Computed values

Experiment gives LaPtSn (P-62m) a = 7.626, c = 4.186 Å (Guinier X-ray powder diffraction). We ran DFT (PBEsol) on ZrNiAl-type LaPtSn and found that its density is 10.83 g/cm³, its mean distance to the nearest neighbour is 2.929 Å, its lattice constant a is 7.592 Å, its lattice constant c is 4.173 Å and its mean distance from the Pt site to its 9 nearest neighbours is 2.996 Å.